Calculated properties

DFT (r2SCAN) predicts that the (10-10) surface of Ba3MnSb2O6 in P-3m1 (15.0 Å film) (remark: doubtful: this method may have relaxed the cell to another structure than the given one) has a maximum local spin moment of 4.282 Bohr magnetons. DFT (LDA) gives TlMnAsI6 in P312, #149 a maximum local spin moment of 4.516 Bohr magnetons. DFT (PBEsol) gives the (11-20) surface of BaIrSbO6 in P312 (5.3 Å film) a maximum local spin moment of 0.000 Bohr magnetons. hybrid DFT (HSE06) gives MnC2O6 in R-3, #148 a maximum local spin moment of 2.818 Bohr magnetons. HISS gives the (101) surface of K2MnCl4Br2 in I4/mmm (22.6 Å film) a maximum local spin moment of 3.475 Bohr magnetons. HSE12 predicts that FeCo6Pd(11-20) surface in P3m1, #156 (film 6.3 angstroms in thickness) has a maximum local spin moment of 3.283 Bohr magnetons. AM05 gives La3MoO6 in R-3, #148 (remark: not the ground state) a maximum local spin moment of 2.368 Bohr magnetons. BEEF-vdW gives MnFe2F8 in I-42m (remark: not the ground state) a maximum local spin moment of 4.602 Bohr magnetons. vdW-DF-C09 gives a neutral mercury vacancy (next to 4 Te) in ordered HgS0.2Se0.2Te0.6 in Cm, #8 (30-atom supercell) a maximum local spin moment of 0.000 Bohr magnetons. r2SCAN+rVV10 gives olivine manganese(III) phosphate (remark: not the ground state) a maximum local spin moment of 3.426 Bohr magnetons. mBEEF gives MgInVCl6(11-20) surface in P312, #149 (film 12.6 angstroms in thickness) a maximum local spin moment of 1.981 Bohr magnetons. hybrid DFT (HSE06) predicts that the (11-20) surface of KRuTeO6 in P312 (10.4 Å film) (remark: not the ground state) has a maximum local spin moment of 1.786 Bohr magnetons. r2SCAN+rVV10 predicts that a neutral chlorine vacancy (site 1 of 3) in molybdenum oxytrichloride in C2, #5 (30-atom supercell) (remark: doubtful: the cell may not be fully relaxed) has a maximum local spin moment of 0.710 Bohr magnetons. AM05 gives rubidium-site strontium (12-fold site) in Rb3CrH6 in Fm-3m, #225 (1 out of 12) a maximum local spin moment of 2.792 Bohr magnetons. BEEF-vdW predicts that the (010) surface of NiWO4 in P21/c (4.7 Å film) has a maximum local spin moment of 1.569 Bohr magnetons. hybrid DFT (HSE06) predicts that Ni2Ge3O8 in C2/m, #12 has a maximum local spin moment of 1.740 Bohr magnetons. PBEsol+U gives Na2FeBr4 in Cmmm, #65 a maximum local spin moment of 3.705 Bohr magnetons. TM predicts that NaNiAsO4 in R-3, #148 has a maximum local spin moment of 1.643 Bohr magnetons. TASK gives Cs2FeNiC6N6 in Fm-3m, #225 a maximum local spin moment of 1.711 Bohr magnetons. r2SCAN-L predicts that perovskite neodymium scandate has a maximum local spin moment of 2.773 Bohr magnetons. Experiment gives it an ordered moment of 2.07 μB (for Nd, 0.5 K, powder neutron diffraction). DFT (PBEsol) gives a sheet of CrPS3Te a maximum local spin moment of 2.677 Bohr magnetons. BEEF-vdW predicts that Ir4CoAl5(110) surface in P4/mmm, #123 (film 8.4 angstroms in thickness) (remark: doubtful) has a maximum local spin moment of 0.379 Bohr magnetons. DFT (r2SCAN) predicts that a neutral calcium vacancy in Ca2CrPO7 in Cm, #8 (33-atom supercell) (remark: doubtful: differences from other cells or methods may come from unequal k-meshes, smearings or other settings) has a maximum local spin moment of 0.478 Bohr magnetons. r2SCAN+rVV10 predicts that a neutral selenium vacancy (site 3 of 4) in Nb2WReSe8 in Pmm2, #25 (24-atom supercell) has a maximum local spin moment of 0.527 Bohr magnetons. DFT (PBEsol) gives zinc-site rhenium in LN-type zinc metastannate (1 out of 8) (remark: doubtful: differences from other cells or methods may come from unequal k-meshes, smearings or other settings) a maximum local spin moment of 1.508 Bohr magnetons. r2SCAN+rVV10 gives HgCoC4N4S4 in I-4, #82 (remark: doubtful: it relaxed to a cell whose proportions differ from the given one's by over 8%) a maximum local spin moment of 2.488 Bohr magnetons. DFT (r2SCAN) predicts that a neutral fluorine interstitial in K4H2ClBr in P2/m, #10 (32-atom supercell) (remark: doubtful: the result may have an error that comes from the set-up or the analysis) has a maximum local spin moment of 0.023 Bohr magnetons. HLE16 gives FeSO4F in C2/c, #15 (remark: not the ground state) a maximum local spin moment of 4.113 Bohr magnetons. Experimentally, it has an ordered moment of 4.32 μB (for Fe, 2 K, neutron powder diffraction). r2SCAN+rVV10 gives La substituting for Mo in MgMoN2 in P63/mmc (1 in 8) a maximum local spin moment of 0.146 Bohr magnetons. TASK predicts that calcium-site cobalt in cubic calcium metasilicate perovskite in Pm-3m, #221 (with 25% cobalt) (remark: doubtful: the cell's symmetry or starting geometry may have kept it from a lower structure) has a maximum local spin moment of 2.758 Bohr magnetons. BEEF-vdW predicts that In15FeSe16 in P3m1, #156 (remark: doubtful: the moment doesn't fit the electron count, so bands are partly filled on this k-mesh) has a maximum local spin moment of 3.413 Bohr magnetons. AM05 gives KAgReBr3Cl3 in P1, #1 a maximum local spin moment of 2.268 Bohr magnetons.